At the r²SCAN level, trigonal NiCu2 in P-3m1 (+1.5% uniaxial strain along [11-20]) shows a lowest q = 0 optical phonon frequency ν_opt (minus sign if imaginary) of 105.7 cm^-1. According to HSE06, LiHfPtTl in F-43m has a theoretical band-gap energy of 1.3 eV. At the SevenNet-l3i5 (machine-learned potential) level, monoclinic K5InO4 in P2/m (remark: doubtful: it relaxed to a cell whose proportions differ from the given one's by over 8%) shows a formation energy of -1.2 eV/atom. According to r²SCAN, rhombohedral HfHgSe2 in R-3m has an atomic volume of 31 Å³/atom. At the PET-MAD-S 1.6+D3(BJ) (machine-learned potential) level, tetragonal Sr3Sc2O6 in I4/mmm shows a lowest q = 0 optical phonon frequency ν_opt (minus sign if imaginary) of 74.95 cm^-1. According to r²SCAN, rhombohedral Mn in R-3m (at 10 GPa) has a lowest q = 0 optical phonon frequency ν_opt (minus sign if imaginary) of 122.5 cm^-1. According to WC, cubic ZrAuAl in F-43m has a CBM effective mass of 0.30 mₑ. At the PBEsol level, tetragonal ordered Mg0.5Cd0.5O in I-42d shows a formation energy of -1.8 eV/atom. According to r²SCAN, tetragonal CdAg2TiS4 in I-4 has a CBM effective mass of 0.79 mₑ. According to r2SCAN+rVV10, AlBNAs in Amm2 has an atomic volume of 16 Å³/atom. According to PET-OMAD-S+D3(BJ) (machine-learned potential), orthorhombic BaSeS in Cmcm has a formation energy of -1.5 eV/atom. According to r²SCAN, tetragonal Cu2ZnPbS4 in I-42m has a mass density of 5.308 g/cc, an average nearest-neighbor distance of 2.340 Å, a cell length a of 5.509 Å, a lattice constant c of 10.88 Å and an average Pb-site bond length (4 nearest neighbors) of 2.599 Å. At the r²SCAN level, hexagonal NbIrGe in P-6m2 shows an atomic volume of 15 Å³/atom. In the lab, NbIrGe (Pnma) shows a volume of 15.52 Å³/atom (diffraction). According to HSEsol, ε-Ti2N has an atomic volume of 12 Å³/atom. In the lab, it shows a volume of 12.37 Å³/atom (diffraction). According to PBEsol, rhombohedral ordered MgS0.5Se0.5 in R-3m has a G_Hill of 49.08 GPa, a modulus of elasticity (Hill average) of 119.9 GPa, a c11 of 136.7 GPa, a c12 of 39.13 GPa and a c13 of 39.42 GPa. At the r2SCAN+rVV10 level, monoclinic Mg2Nb2O7 in C2/m shows an atomic volume of 13 Å³/atom. At the PBEsol level, cubic FeSi2 in Fm-3m shows a lowest q = 0 optical phonon frequency ν_opt (minus sign if imaginary) of 310.8 cm^-1. According to PET-OMAD-S (machine-learned potential), cubic ordered Hg0.25Zn0.75S in P-43m has an atomic volume of 21 Å³/atom. At the r²SCAN level, tetragonal Ni2InSn in P4/mmm shows a formation energy of 0.0 eV/atom. According to BLYP, trigonal Sc2HfPt2 in P-3m1 has an atomic volume of 21 Å³/atom. According to PBEsol, triclinic Ag2Cd2In2TeSe5 in P1 has an atomic volume of 29 Å³/atom. At the MACE-MPA-0 (machine-learned potential) level, monoclinic LiO in C2/m shows an atomic volume of 9 Å³/atom. When LiO (P63/mmc) is measured, the volume is 8.47 Å³/atom (diffraction). According to GFN1-xTB (tight binding), Ag8Al in I4/mmm (-1.5% biaxial strain in the (110) plane) has a strain energy of 1.594 meV/atom and a direction-averaged in-plane stress σip (positive for tension) of -1.007 GPa. According to PET-OMat-S (machine-learned potential), orthorhombic Nb3Mo5 in Amm2 has an atomic volume of 17 Å³/atom. At the PET-OMat-S (machine-learned potential) level, rhombohedral In2Al3As3Bi2 in R3m shows a lowest q = 0 optical phonon frequency ν_opt (minus sign if imaginary) of 19.44 cm^-1. At the RPA@r2SCAN level, trigonal BaInP in P3m1 shows a formation energy of -0.8 eV/atom. At the PBEsol level, rhombohedral Li2YO6I in R-3 shows a CBM effective mass of 1.02 mₑ. At the rMS-RPBEl level, orthorhombic Nb4SiCN2 in Pmm2 shows an atomic volume of 13 Å³/atom. At the r²SCAN level, tetragonal YZnAsO in P4/nmm (remark: without LO-TO splitting) shows a maximum zone-center phonon frequency (no LO-TO splitting) of 507 cm^-1. At the r²SCAN level, PbZn3S2Se2 in Pm (remark: without LO-TO splitting) shows a maximum zone-center phonon frequency (no LO-TO splitting) of 325 cm^-1. At the PBEsol level, orthorhombic Zr2VB4 in Immm (-2.4% biaxial strain in the (001) plane) shows a density of states N(E) averaged over approximately EF ± 0.2 eV of 0.404 states/eV per atom, a strain energy of 16.00 meV/atom and a direction-averaged in-plane stress σip (positive for tension) of -9.742 GPa. According to r²SCAN, tetragonal MgIn8 in I4/mmm (remark: without LO-TO splitting) has a maximum zone-center phonon frequency (no LO-TO splitting) of 154 cm^-1.